Calculated properties

Be2Ge2As3P (C2, no. 5), (11-1) slab, P termination above BeGe, from the bulk band edges
functional: DFT (r2SCAN)
electron affinity: 4.38 eV

GeF2 (P2_12_12_1, no. 19), (001) slab, F termination above Ge, from the bulk band edges
functional: r2SCAN+rVV10
electron affinity: 2.82 eV

Sn2SrSe3 (Immm, no. 71), (101) slab, SnSe termination above SrSe, from the bulk band edges
functional: r2SCAN+rVV10
electron affinity: 3.42 eV

Si2SeS3 (Cm, no. 8), (40-1) slab, S termination above S, from the bulk band edges
functional: r2SCAN+rVV10
electron affinity: 3.55 eV

RhY2SrO6 (P2_1/c, no. 14), (001) slab, YO termination above YO, from the bulk band edges
functional: DFT (r2SCAN)
electron affinity: 3.61 eV

NdSBr (P21/c), (100) surface, ending in Br over Nd, from the bulk band edges
functional: r2SCAN+rVV10
remark: 4f levels left out
electron affinity: 3.69 eV

antifluorite PtK2Cl6, (111) slab, KCl3 termination above Pt, from the bulk band edges
functional: r2SCAN+rVV10
electron affinity: 5.02 eV

MnSnVF6 (P-31c), (10-12) surface, ending in 2 F over 2 F and MnV, from the bulk band edges
functional: hybrid DFT (HSE06)
electron affinity: 1.97 eV

Bi3TaO7 (C2221), (001) surface, ending in Bi2O3 over O, from the bulk band edges
functional: DFT (r2SCAN)
electron affinity: 2.04 eV

beta-TeO2 (Pbca), (010) surface, ending in O over Te, O and O, from the bulk band edges
functional: hybrid DFT (HSE06)
electron affinity: 3.79 eV

Zn2MgS3 (Imm2, no. 44), (010) slab, ZnS termination above MgS, from the bulk band edges
functional: DFT (r2SCAN)
electron affinity: 3.60 eV

Al3O3N (Pnma, no. 62), (001) slab, half a layer of Al2O4 termination above Al, from the bulk band edges
functional: hybrid DFT (HSE06)
electron affinity: 2.98 eV

Na2Ni(SO4)2·4H2O (P2_1/c, no. 14), (011) slab, half a layer of O termination above half a layer of O, half a layer of O and Na, from the bulk band edges
functional: r2SCAN+U
electron affinity: 2.91 eV

RbPrTe4 (P4/nbm), (101) surface, ending in Te over Te, from the bulk band edges
functional: hybrid DFT (HSE06)
remark: 4f levels left out
electron affinity: 3.56 eV

Li4TeO5 (P-1, no. 2), (-121) slab, 0.5 O (out of Li4TeO5) termination above Li4TeO4.5 (out of Li4TeO5) and Li4TeO5, from the bulk band edges
functional: hybrid DFT (HSE06)
electron affinity: 3.59 eV

borcarite (Ca4Mg[B4O6(OH)6](CO3)2), (110) slab, O termination above H, from the bulk band edges
functional: hybrid DFT (HSE06)
electron affinity: 0.23 eV

beta-Zn2V2O7 (C2/m), (021) surface, ending in O over O, from the bulk band edges
functional: DFT (r2SCAN)
electron affinity: 5.60 eV

PdCs2I2Br4 (I4/mmm, no. 139), (101) slab, I termination above I, from the bulk band edges
functional: hybrid DFT (HSE06)
electron affinity: 5.21 eV

ZnCdSeS (P3m1, no. 156), (10-10) slab, ZnS termination above CdSe, from the bulk band edges
functional: DFT (r2SCAN)
electron affinity: 4.55 eV

BaSrAs2 (P-62m), (10-11) surface, ending in half a plane of Sr over BaAs, from the bulk band edges
functional: hybrid DFT (HSE06)
electron affinity: 2.18 eV

NaGe3P3 (Pmc2_1, no. 26), (010) slab, NaP termination above Ge, from the bulk band edges
functional: hybrid DFT (HSE06)
electron affinity: 3.07 eV

CaZnFeAs2O10 (P-1, no. 2), (010) slab, Ca (out of CaFe) termination above O, from the bulk band edges
functional: hybrid DFT (HSE06)
electron affinity: 4.38 eV

C13H10CdFNO5 (P-1, no. 2), (011) slab, O termination above 2 H, from the bulk band edges
functional: r2SCAN+rVV10
electron affinity: 3.38 eV

Ga2Ag2Te3Se (C2, no. 5), (110) slab, Te termination above Ga, Te and Ga, from the bulk band edges
functional: r2SCAN+rVV10
electron affinity: 4.43 eV

GaNa3S3 (P2_1/c, no. 14), (10-2) slab, Na termination above Na, from the bulk band edges
functional: DFT (r2SCAN)
electron affinity: 1.27 eV

BaMn3P4O14 (P2_1/c, no. 14), (10-1) slab, half a layer of O termination above Mn, half a layer of O, half a layer of O, P, half a layer of O and O, from the bulk band edges
functional: r2SCAN+U
electron affinity: 1.80 eV

YBiO3 (Pnma), (001) surface, ending in 2 O over O, from the bulk band edges
functional: DFT (r2SCAN)
electron affinity: 1.53 eV

InMg2AgSe4 (I-42m, no. 121), (001) slab, half a layer of Mg termination above 2 Se, from the bulk band edges
functional: hybrid DFT (HSE06)
electron affinity: 5.14 eV

diopside (MgCaSi2O6), (001) slab, half a layer of O termination above O, from the bulk band edges
functional: hybrid DFT (HSE06)
electron affinity: 1.31 eV

rock-salt CaSe (Fm-3m), (210) surface, ending in half a plane of CaSe over CaSe, from the bulk band edges
functional: r2SCAN+rVV10
electron affinity: 2.58 eV
experiment: CaSe (Fm-3m): electron affinity 2.32 eV (temperature dependence of conductivity and thermionic emission)

ZnSmCsTe3 (Cmcm, no. 63), (011) slab, Zn termination above 2 Te, from the bulk band edges
functional: hybrid DFT (HSE06)
remark: 4f levels left out
electron affinity: 3.18 eV

Na3In2(PO4)3 (C2/c), (100) surface, ending in O over 2 O, from the bulk band edges
functional: hybrid DFT (HSE06)
electron affinity: 3.48 eV